HfMoO5 (space group P2_1/c, monoclinic), no spin | r2SCAN+rVV10 | atomic volume 12.2 Å^3/atom
AgCuSb2Te2S2 (space group Pmn2_1, orthorhombic) | vdW-DF3-opt2 | atomic volume 26.5 Å^3/atom
Cs2PtI6 (space group Fm-3m, cubic) | r2SCAN+rVV10 | atomic volume 40.4 Å^3/atom [measured: volume = 40.73 Å³/atom (diffraction)]
LiFe2Pt (space group F-43m) | DFT (r2SCAN) | atomic volume 12.7 Å^3/atom
NaInSnO4 (space group P4_122, tetragonal) | hybrid DFT (HSE06) | atomic volume 13.6 Å^3/atom
Pt3HgCd2 (space group Cmmm, orthorhombic) | DFT (r2SCAN) | atomic volume 17.2 Å^3/atom
Zr7B3 (space group R-3m) | DFT (r2SCAN) | atomic volume 19.2 Å^3/atom
ThFe3Ni2 (space group P6/mmm, hexagonal) | DFT (r2SCAN) | atomic volume 14.8 Å^3/atom
OsSe6 (space group P2_1/c, monoclinic) | r2SCAN+rVV10 | atomic volume 24.3 Å^3/atom
Zn2Ru2O5 (space group Pca21) | DFT (r2SCAN) | atomic volume 10.9 Å^3/atom
MnAlF7 (space group C2, monoclinic) | r2SCAN+U | atomic volume 10.8 Å^3/atom
Gd2PdAuSe5 (space group P-1, triclinic) | r2SCAN+rVV10 | atomic volume 23.1 Å^3/atom
W9Si (space group P4/nmm) | DFT (r2SCAN) | atomic volume 15.5 Å^3/atom
LaCr3Sn (space group P2_1/m, monoclinic) | DFT (r2SCAN) | atomic volume 21.1 Å^3/atom
MgB50C2 (space group P222, orthorhombic) | DFT (r2SCAN) | atomic volume 7.4 Å^3/atom
MoNi4P (space group P2_1/m, monoclinic) | DFT (r2SCAN) | atomic volume 11.3 Å^3/atom
Ag2MnCl5 (space group P1, triclinic) | hybrid DFT (HSE06) | atomic volume 28.7 Å^3/atom
BiSbF (space group C2/m, monoclinic) | r2SCAN+rVV10 | atomic volume 30.1 Å^3/atom
Bi2O3 (space group P31c, trigonal) | DFT (PBEsol) | atomic volume 15.4 Å^3/atom [measured: Bi2O3 (P-421c): volume = 16.88 Å³/atom (diffraction)]
K2NiAlO4 (space group I-4, tetragonal) | r2SCAN+U | atomic volume 14.6 Å^3/atom
NbBi2Sb (space group P4/nmm, tetragonal) | r2SCAN+rVV10 | atomic volume 27.5 Å^3/atom
Ti3Te2 (space group I4/mmm) | r2SCAN+rVV10 | atomic volume 22.1 Å^3/atom
MgGe2Bi2 (space group Pm, monoclinic) | r2SCAN+rVV10 | atomic volume 27.8 Å^3/atom
Ni2MoO6 (space group P42/mnm) | r2SCAN+U | atomic volume 10.0 Å^3/atom